Simulation summary

| crystal | space group | case | functional | remark | highest-frequency Γ mode without LO–TO splitting [cm^-1] | experimental value |
|---|---|---|---|---|---|---|
| thallium iodide | Fm-3m | - | r²SCAN | without LO-TO splitting | 49 | TlI (CsCl type, Pm-3m): zone-centre TO phonon 52 cm⁻¹ |
| LaPtO₄ | P-1 | - | PBEsol | without LO-TO splitting | 837 | - |
| Mg₂Hg₂Zn₃Te₇ | R3m | - | PET-OMat-S (machine-learned potential) | without LO-TO splitting | 260 | - |
| Sc₂NbSiO₇ | Cm | - | PET-OMat-S (machine-learned potential) | without LO-TO splitting | 961 | - |
| KRb₄CuO₂Se | P4/mmm | - | PBEsol | without LO-TO splitting | 626 | - |
| Zr₃Rh₂In₃ | P-62m | - | PET-OMAD-S (machine-learned potential) | without LO-TO splitting | 195 | - |
| chlorogermane | Cmc2₁ | at 1.5 gigapascals | rVV10 | without LO-TO splitting | 2165 | - |
| GeSi₃ | I-42d | -3% uniaxial deformation along [100] | LDA | without LO-TO splitting | 508 | Si0.75Ge0.25 (diamond-type random alloy, Fd-3m): highest zone-centre phonon 502 cm⁻¹ (film, 300 K, Raman scattering) |
| rocksaline MgMoN₂ | - | - | PBEsol | without LO-TO splitting | 779 | - |
| Rh₇Sn | Fm-3m | - | PBEsol | without LO-TO splitting | 258 | - |
| Ni₂CuPb | I4/mmm | - | r²SCAN | without LO-TO splitting | 212 | - |
| InGa₂BSb₄ | Pm | - | r²SCAN | without LO-TO splitting | 484 | - |
| Ba₂AgCuBi₂ | P-6m2 | - | MACE-MPA-0 (machine-learned potential) | without LO-TO splitting | 131 | - |
| HfCuAg | I4mm | - | PET-OMat-S (machine-learned potential) | without LO-TO splitting | 173 | - |
| ilmenite NiTiO3 | R-3 | -1.5% uniaxial strain along [0001], other dimensions held | SevenNet-l3i5 (machine-learned potential) | not the ground state; without LO-TO splitting | 667 | unstrained NiTiO3 (R-3): highest zone-centre phonon 705 cm⁻¹ (powder, Raman spectroscopy) |
| Nb2Pd | Fmmm | +1% biaxial strain in the (100) plane, other dimensions held | PET-MAD-S 1.6 (machine-learned potential) | without LO-TO splitting | 207 | - |